Simulation summary

Crystal, Symmetry, System, experiment, Theory, Result
C12H8AuN5O3, "C2, No. 5", -, -, HSE06+D3(BJ), CBM effective mass 3.27 m_0
Au2InGa4, C2/m, -, -, PBEsol, N(E) within ~0.2 eV of EF 0.332 states/eV per atom
AgIn3N2Se2, "P-4m2, No. 115", -, -, SG4, atomic volume 21 Å3/atom
CaMgOS, "P63mc, No. 186", -, -, PBEsol, crystal density 2.616 g/cm3; nearest-neighbor distance averaged over all atoms 2.138 Å; unit cell dimension a 3.759 Å; lattice parameter c 11.67 Å; average Mg-site bond length (first coordination sphere) 1.906 Å
Al3Cu2Pt, "P4/mmm, No. 123", -, -, PBEsol, N(E) within ~0.2 eV of EF 0.251 states/eV per atom
F10In2SnZr, "C2/m, No. 12", -, -, PBEsol, Sn-site bond length averaged over the 6 nearest neighbours 1.994 Å
zinc pyroarsenate (Zn2As2O7), "P-1, No. 2", -, -, MACE-MPA-0 (machine-learned potential), ΔEf -1.5 eV/atom
hexagonal FeGe, P6/mmm, -, "ordered moment 1.6 μB (single crystal, for Fe, 4.2 K, single-crystal neutron diffraction)", AM05, N(E) within ~0.2 eV of EF 0.839 states/eV per atom; spin polarization ratio near the Fermi energy -58.88 %; highest spin moment of any atom 1.337 μ_B
silver metasilicate (Ag2SiO3), "P212121, No. 19", "ε_[010] = +1.6%, uniaxial", -, MACE-MPA-0+D3(BJ) (machine-learned potential), strain energy per atom 0.327 meV/atom; applied uniaxial stress (σ > 0 for tension) 0.475 GPa
F6NaRbRh, "P312, No. 149", -, -, SevenNet-0 (machine-learned potential), atomic volume 19 Å3/atom
Hf2FeSi, Cmcm, -, -, HSE06, N(E) within ~0.2 eV of EF 0.336 states/eV per atom; spin polarization ratio near the Fermi energy 6.61 %; highest spin moment of any atom 2.028 μ_B
Ag4Au3Sr2, "Fmmm, No. 69", -, -, PBEsol, crystal density 10.55 g/cm3; nearest-neighbor distance averaged over all atoms 2.848 Å; unit cell dimension a 5.497 Å; lattice constant b 9.629 Å; lattice parameter c 14.24 Å; Au-site bond length averaged over the 8 nearest neighbours 2.844 Å